How well do first-principles methods describe T2-Mo5B2Si?

### Lattice constant c
| source | value | notes |
|---|---|---|
| experiment | 11.032 Å | diffraction |
| experiment | 11.027 Å | tetragonal |
| experiment | 11.067 Å | - |
| DFT-PBEsol | 11.02 Å | calculated |
| DFT (r2SCAN) | 11.1 Å | calculated |

### C13
| source | value | notes |
|---|---|---|
| experiment | 197 GPa | single crystal |
| DFT (r2SCAN) | 199 GPa | calculated |

### Shear modulus
| source | value | notes |
|---|---|---|
| experiment | 151 GPa | single crystal, isotropic average of single-crystal elastic constants |
| DFT-PBE | 143 GPa | calculated |
| DFT (r2SCAN) | 155 GPa | calculated |

### Young's modulus
| source | value | notes |
|---|---|---|
| experiment | 383 GPa | single crystal, isotropic average of single-crystal elastic constants |
| experiment | 390.3 GPa | nanoindentation |
| DFT (r2SCAN) | 394 GPa | calculated |
| DFT-PBE | 364 GPa | calculated |

### C12
| source | value | notes |
|---|---|---|
| experiment | 166 GPa | single crystal |
| DFT (r2SCAN) | 173 GPa | calculated |

### Poisson's ratio
| source | value | notes |
|---|---|---|
| experiment | 0.27 | single crystal, isotropic average of single-crystal elastic constants |
| DFT (r2SCAN) | 0.27 | calculated |

### Lattice constant a
| source | value | notes |
|---|---|---|
| experiment | 6.01 Å | diffraction |
| experiment | 6.027 Å | - |
| experiment | 6.001 Å | powder X-ray diffraction |
| DFT-PBEsol | 5.998 Å | calculated |
| DFT (r2SCAN) | 6.027 Å | calculated |